DFT results

Rh2O3(II)-type gallium oxide, +1.2% biaxial strain in the (001) plane / PBEsol / maximum distance from Ga to its first-shell neighbors 2.165 Å / (001) out-of-plane strain -0.917 %
rhombohedral chromium aluminum gallium oxide Cr₂AlGaO₆ (space group No. 146) / LDA (remark: not the ground state) / net magnetization 0.60 μ_B/atom
β-indium monoselenide, -3% biaxial strain in the (0001) plane / LDA / theoretical smallest valence-to-conduction band gap at the same k-point 0.832 eV; vs observed: unstrained InSe (P63/mmc): band gap 1.34 eV (single crystal, 17 K, optical absorption edge)
orthorhombic cesium rubidium strontium chloride CsRbSr₂Cl₆ (space group No. 38), -1% biaxial strain in the (001) plane / r²SCAN / maximum distance from Sr to its first-shell neighbors 2.921 Å / (001) out-of-plane strain 1.569 %
rhombohedral Li₃FeF₆ (lithium hexafluoroferrate) (space group No. 148) / PBE+U / E_form -2.99 eV/atom
monoclinic GeSi₂N₄ (space group No. 11), +1.5% shear strain between [010] and [100] / PBE+D3(BJ) (remark: doubtful) / conduction-band effective mass 0.51 m0
Sc2ZrO5 (space group Cmc21) / rigid-ion Morse (force field) / Hill shear modulus 75.10 GPa / Hill-averaged Young's modulus 197.5 GPa / ν_VRH 0.315 / longitudinal acoustic velocity (polycrystalline average) 8.380 km/s / polycrystalline shear wave velocity 4.354 km/s / θD from elastic constants 606.5 K
monoclinic SiO₂ (silica) (space group No. 5), -2% uniaxial strain along [010] / optB88-vdW / theoretical energy band gap 6.35 eV; vs observed: unstrained SiO2 (amorphous, fused silica): band gap 9.0 eV (298 K)
MnZnO2 (space group P-6m2) / r²SCAN (remark: not the ground state) / net magnetization 1.24 μ_B/atom
fergusonite gadolinium niobate / PBE+U / cell volume per atom 13.2 Å³ per atom
Zn5S3Se2 (space group R3m) / PBEsol / a-axis lattice constant 3.862 Å / lattice parameter c 47.46 Å / D_calc 4.722 g/cm3 / average nearest-neighbor distance ⟨dNN⟩ 2.340 Å
orthorhombic Hf₂ZrGeO₈ (space group No. 25) / PET-OMat-S (machine-learned potential) / cell volume per atom 11.2 Å³ per atom
tetragonal barium aluminum hafnium oxide BaAl₂HfO₆ (space group No. 123), at 5 GPa / revTPSS / theoretical energy band gap 2.09 eV
tetragonal Ca₈Sb₄OH₂ (space group No. 139) / PBEsol / harmonic average of the effective mass of holes over crystal directions 0.352 m0
rhombohedral GeSi₃C₄ (space group No. 160), at 15 GPa / PBE / theoretical energy band gap 0.00 eV
monoclinic TiPtSe₂Te₂ (space group No. 6) / optB88-vdW / E_form -0.65 eV/atom
hexagonal lead germanide PbGe (space group No. 186), at 4.5 GPa / PBE (remark: doubtful) / relative enthalpy ΔH (vs. NiAs-type) 111.8 meV atom⁻¹
monoclinic manganese iron aluminum antimonide MnFeAlSb (space group No. 4) / SevenNet-0 (machine-learned potential) (remark: without LO-TO splitting) / highest optical phonon frequency at Γ 364 cm⁻¹
tetragonal Rb₂Sn₂H₅Br (space group No. 123), at 1 GPa / r²SCAN / a-axis lattice constant 4.488 Å / lattice parameter c 10.30 Å / D_calc 3.949 g/cm3 / average nearest-neighbor distance ⟨dNN⟩ 2.433 Å
ZrNbSi2 (space group Pmmm), at 7.5 GPa / PET-OMAD-S (machine-learned potential) / cell volume per atom 15.7 Å³ per atom
tetragonal intermetallic RuCoAl₂ (space group No. 123) / r²SCAN / density of states within about 0.2 eV of the Fermi energy 0.480 states/eV per atom / mean Fermi speed 4.575 10⁵ m/s
monoclinic IrCuAs₂I₂ (space group No. 14), at 8 GPa / PBE+D3(BJ) / cell volume per atom 19.7 Å³ per atom
β-Bi₂Pd / r2SCAN+rVV10 / θD from elastic constants 136.5 K; vs observed: Debye temperature 136 K (calorimetric, low-temperature specific heat)
orthorhombic manganese gallium boride Mn₂GaB (space group No. 31) / LDA / net magnetization 0.83 μ_B/atom
TiTaCoAl3 (space group Amm2) / PBEsol / density of states within about 0.2 eV of the Fermi energy 0.444 states/eV per atom
rhombohedral Li₁₆Sb₂N₈O (space group No. 148), at 9 GPa / PBE0@PBE / theoretical energy band gap 4.70 eV
orthorhombic Si₂GeO₆ (space group No. 21) / HSE06@PBE / theoretical smallest valence-to-conduction band gap at the same k-point 6.711 eV
trigonal In₂AlGaSSe₃ (space group No. 156) / LDA / conduction-band effective mass 0.11 m0
tetragonal intermetallic Cu₄Co₃Ni (space group No. 123) / MACE-MPA-0 (machine-learned potential) / Hill shear modulus 67.27 GPa / Hill-averaged Young's modulus 176.9 GPa / single-crystal elastic constant C11 288.0 GPa / single-crystal elastic constant C12 78.00 GPa / single-crystal elastic constant C13 127.4 GPa / single-crystal elastic constant C33 197.0 GPa
orthorhombic In₅P₂Sb₃ (space group No. 44), -1% uniaxial strain along [010] / r²SCAN / cell volume per atom 30.9 Å³ per atom
HfZrP₂ICl, two-dimensional (2D) nanosheet / PBEsol / electron affinity χ 4.52 eV
tetragonal lanthanum oxychloride (space group No. 129) / PBEsol (remark: without LO-TO splitting) / highest optical phonon frequency at Γ 460 cm⁻¹